Calculated properties

With mBJ, we obtain for rhombohedral ZnSiN₂ (zinc silicon nitride) in R3m a calculated smallest direct gap of 1.285 eV. With LAK, we obtain for rhombohedral Co₈WNb₂Ta in R3m (no spin) (remark: doubtful: it includes the strain energy of another functional's geometry) an energy relative to the ferromagnetic start of 410.7 meV per Co atom. With GFN1-xTB (tight binding), we obtain for Ge3Si in P3m1 (+0.75% biaxial strain in the (0001) plane) a lowest optical phonon at the zone centre (negative if imaginary) of 42.73 cm⁻¹. Calculations on orthorhombic TaYBa₂F₁₂ in C222 (+1% uniaxial strain along [010]) with GGA-PBEsol yield a calculated smallest direct gap of 4.735 eV. Calculations on In7GaAsSb7 in Cm with GGA-PBEsol yield a volume of 33.0 Å³ per atom. Calculations on Li2CrF5 in C2/c with PBE+U yield a volume of 10.9 Å³ per atom. With DFT-LDA, we obtain for MoReS2Se2 in P3m1 a density of states within about 0.2 eV of the Fermi level of 0.476 states/eV per atom. Calculations on rhombohedral Ga₂In₃P₅ in R3m with GGA-PBEsol yield a mean electron mass of 0.07 electron masses. With r2SCAN meta-GGA, we obtain for trigonal Zn₅MgO₆ in P3m1 (+2% uniaxial strain along [1-100]) a volume of 11.9 Å³ per atom. Calculations on MgCd2SnO4 in Amm2 (-2% uniaxial strain along [010]) with PBE+D3(BJ) yield a calculated smallest direct gap of 0.563 eV. Calculations on monoclinic Nb₂TaRb₃O₉ in Cm with PBE0@PBE yield a calculated smallest direct gap of 5.170 eV. Calculations on half-Heusler LuNiSb in F-43m with MACE-MPA-0 (machine-learned potential) yield a volume of 20.4 Å³ per atom. Experimentally, LuNiSb (F-43m) has a volume of 20.04 Å³/atom (diffraction). With GGA-PBE, we obtain for orthorhombic Ir₃TaO₈ in Cmmm (-0.75% uniaxial strain along [001]) an energy relative to the unstrained cell of 0.630 meV/atom and a uniaxial stress, positive in tension of -2.312 GPa. Calculations on trigonal AlIn₅As₆ in P3m1 with LAK yield a calculated smallest direct gap of 1.000 eV. Calculations on orthorhombic NbGe₂ (niobium digermanide) in Pnma with MACE-MPA-0 (machine-learned potential) yield a lowest optical phonon at the zone centre (negative if imaginary) of 93.21 cm⁻¹. Calculations on AuLiI2 in R3m with GGA-PBEsol (remark: without LO-TO splitting) yield a top optical phonon of 289 cm⁻¹. Calculations on orthorhombic PtGe₃S₂Se₂ in Imm2 with GGA-PBE yield a volume of 19.9 Å³ per atom. With MACE-MPA-0+D3(BJ) (machine-learned potential), we obtain for trigonal ZnCdS₂ in P3m1 (+1.5% biaxial strain in the (11-20) plane) a volume of 22.6 Å³ per atom. With GGA-PBEsol, we obtain for wolframite-type iron tungstate (no spin) (remark: doubtful) a density of states within about 0.4 eV of the Fermi level of 0.649 states/eV per atom. With GGA-PBEsol, we obtain for Sr2LuIn in Fm-3m a lowest optical phonon at the zone centre (negative if imaginary) of 64.25 cm⁻¹. Calculations on orthorhombic Ti₂SiGe in Pmmm (-1.5% biaxial strain in the (001) plane) with GGA-PBEsol (remark: doubtful) yield an energy relative to the unstrained cell of 6.563 meV/atom. With HSE06 hybrid DFT, we obtain for ScTlS2 in P63/mmc (+2% biaxial strain in the (10-10) plane, other dimensions held) a calculated band gap of 1.42 eV. Experimentally, unstrained ScTlS2 (P63/mmc) has a band gap of 1.51 eV (optical). With MACE-MPA-0 (machine-learned potential), we obtain for RhCo in P3m1 (P3m1 order with 38% unlike pairs) a shear modulus (Hill average) of 113.5 GPa, a Young's modulus (Hill average) of 292.0 GPa, a highest zone-centre vibration of the computed cell of 255.0 cm⁻¹ and an energy relative to the P63/mmc order of 4.774 meV/atom. With DFT-LDA, we obtain for tetragonal TeI₂ (tellurium diiodide) in P4₂/mnm a hole mass (harmonic mean over directions) of 0.343 m_e, an elastic constant C11 of 15.09 GPa, an elastic constant C12 of 14.89 GPa, an elastic constant C13 of 4.19 GPa and an elastic constant C33 of 34.79 GPa.